According to PBEsol, MgCdZn2O4 [Cmmm] has a volume of 10.4 Å³/atom.
At the PBEsol+D3 level, Li2S [P6_3/mmc, hexagonal] shows a shear modulus (Hill average) of 24.74 GPa, a Young's modulus (Hill average) of 61.90 GPa, an energy relative to the Fm-3m structure of 194.5 meV/atom, a Poisson's ratio (Hill average) of 0.251 and a longitudinal speed of sound in a polycrystal of 6.646 km/s.
According to HSE06, La3RuPb [Pm-3m] has a formation energy of -0.54 eV/atom.
At the PBEsol level, SrY2S3 [P-3m1, trigonal] (ordering with P3m1 symmetry, 17% of pairs unlike) shows a volume of 22.0 Å³/atom.
According to PBEsol, ordered HfTe0.75Se1.25 [Pm, monoclinic] (using the Pt4Te3Se5 cell parameters) has a density of states within about 0.4 eV of the Fermi level of 0.335 states/eV per atom.
In experiments on BaMn2Ge2 (I4/mmm), the ordered moment is 3.6 μB (for Mn, 2 K, neutron diffraction). At the r²SCAN level, BaMn2Ge2 [I4/mmm, tetragonal] (AFM stacking of FM (001) layers) (remark: doubtful: it relaxed to a cell whose proportions differ from the given one's by over 8%) shows a density of states within about 0.4 eV of the Fermi level of 0.513 states/eV per atom and a largest spin moment on one atom of 3.885 μB.
At the HSE06 level, ZnS2O7 [P-1, triclinic] shows a calculated smallest direct gap of 6.933 eV.
At the r²SCAN level, Zn7CuO8 [P4/mmm, tetragonal] (-2% biaxial strain parallel to (110)) shows a lattice constant a of 4.276 Å, a lattice constant c of 8.296 Å, a density of 7.112 g/cm³, a mean distance to the nearest neighbour of 2.067 Å, a shortest distance from Cu to its first shell of neighbours of 2.047 Å and a longest distance from Cu to its first shell of neighbours of 2.138 Å.
According to PBEsol, LaNbS4 [I4_1/a, tetragonal] has a volume of 24.0 Å³/atom.
At the r²SCAN level, TaWCo3Al3 [Pmm2, orthorhombic] shows a net magnetic moment of 0.54 μB/atom.
According to LDA+U, SrMoTeO6 [P312, trigonal] (using the SrMnTeO6 cell parameters) (remark: doubtful) has a mean electron effective mass of 2.35 m_e.
According to GW (G0W0@PBE), ordered GeSe0.5Te0.5 [P2_1/m, monoclinic] (+3.38% shear, axes [100] and [010]) (remark: doubtful: the step to a band edge, which was taken from another method's bands, may not hold here) has a calculated smallest direct gap of 0.413 eV.
At the LDA level, TiMoGe2Si2 [F222, orthorhombic] shows a volume of 14.0 Å³/atom.
According to HSE06, InGa2Al3As6 [P3m1, trigonal] has a calculated band gap of 1.40 eV.
According to HSE06+D3, CO2 [Pbcn, orthorhombic] has a calculated smallest direct gap of 8.345 eV.
According to AM05, Li2MgF4 [Cmmm, orthorhombic] (remark: doubtful) has a hole mass (harmonic mean over directions) of 3.746 m_e.
According to r2SCAN+rVV10, TiRu2Al5 [P2/m, monoclinic] (using the TiNi2Al5 cell parameters) has a density of states within about 0.2 eV of the Fermi level of 0.670 states/eV per atom.
At the r2SCAN+D3(BJ) level, C16H11ClO [P1, triclinic] (under uniaxial strain of +0.75% in the [010] direction) shows a longest distance from O to its first shell of neighbours of 1.226 Å and a mean transverse strain of -0.384 %.
At the HSE06 level, ordered AlSb0.875As0.125 [Fmm2, orthorhombic] (remark: doubtful) shows a mean electron effective mass of 0.27 m_e.
At the MEAM (force field) level, Co3Ni [I4/mmm, tetragonal] (remark: without LO-TO splitting) shows a highest zone-center phonon frequency of 290 cm-1.
According to PET-OMat-S (machine-learned potential), BaPd2S4 [P21/m] (-0.8% biaxial strain in the (001) plane) has an energy relative to the unstrained cell of 0.700 meV/atom and a mean in-plane stress, positive in tension of -0.611 GPa.
At the r²SCAN level, CrMoO6 [P4/mmm] (at 2.5 GPa) shows a change in volume of -1.101 %.
At the HSEsol level, Rh6IrPt [P4/mmm, tetragonal] shows a density of states within about 0.2 eV of the Fermi level of 0.781 states/eV per atom.
According to r²SCAN, SrCa2PbTe4 [P2/m] has a lowest optical phonon at the zone centre (negative if imaginary) of 39.46 cm⁻¹.